Computed values

Ni6Sn2Si (P-62m) by r²SCAN -> V/N 13.2 A^3/atom
Mg35Se (P-6m2) by r²SCAN -> formation enthalpy -0.02 eV/atom
RhCuGa2 (P4222) by r2SCAN+rVV10 -> ρ 9.54 g/cm3, energy above the lowest-energy combination of other phases 50 meV atom⁻¹, atomisation energy per atom 4.44 eV/atom, DOS at the Fermi level 0.09 per eV per atom
BiSbO3 (P21/c) by r²SCAN -> ρ 7.52 g/cm3, atomisation energy per atom 4.00 eV/atom
CaPt2Ga2 (I4/mmm) by r²SCAN -> B_0 111 GPa
ordered CsGa0.5Al0.5TiO4 (P21), point defect H(i) by derived from HSE06, and from the study of a defect (r2SCAN, against HSE06's band edges) -> H⁺ formation energy at the hydrogen donor level 1.87 eV
KNa2Cu2AgP2 (C2/m) by r2SCANh -> calculated smallest direct gap 1.26 eV, ρ 3.83 g/cm3, energy above the lowest-energy combination of other phases -2 meV atom⁻¹
GdGe16PTe30 (P1) by r2SCAN+rVV10 -> ρ 5.44 g/cm3, energy above the lowest-energy combination of other phases 73 meV atom⁻¹, atomisation energy per atom 3.15 eV/atom
Mn3Nb8O16 (Pmna) by r²SCAN -> formation enthalpy -2.48 eV/atom
CaNb2O4 (Pbcn) by a fit to the RPA's screening (on r2SCAN's bands) -> screening parameter 1.39 Å⁻¹
neodymium oxysulphide (P-3m1) by r²SCAN -> formation enthalpy -3.38 eV/atom; vs measured: formation enthalpy = -1734 kJ/mol (powder, average of compiled experimental values)
Ni2IrPt2 (R-3m) by r²SCAN -> modulus of rigidity 108 GPa, E 283 GPa
Hf2CN (Fd-3m), face: (5 1 1) by r²SCAN -> Wulff-shape surface energy Σγ_hkl A_hkl/ΣA_hkl 1.77 J/m^2, particle flatness (Wulff model) 1, elongation of the Wulff polyhedron 1, formation energy ΔE_f for a 5 nm crystallite -1.362 eV/atom, contribution of {511} to the surface area of the equilibrium crystal shape (ECS) 0.0 %
HgOS(01-12) (R-3m) by band alignment in G0W0 (on r2SCAN's bands) (remark: a learned potential puts a cut that couldn't be used 0.06 J/m² lower; the crystal distorts in a learned potential) -> G0W0 ionization potential of the most stable surface 8.17 eV, E_vac − E_CBM (G_0W_0) 4.72 eV
YInS2 (P63/mmc) by r2SCAN+rVV10 -> ρ 4.41 g/cm3, energy above the lowest-energy combination of other phases 64 meV atom⁻¹, atomisation energy per atom 4.92 eV/atom
HoAl3 (R-3m) by r²SCAN (remark: 4f levels left out) -> calculated electronic band gap 0.00 eV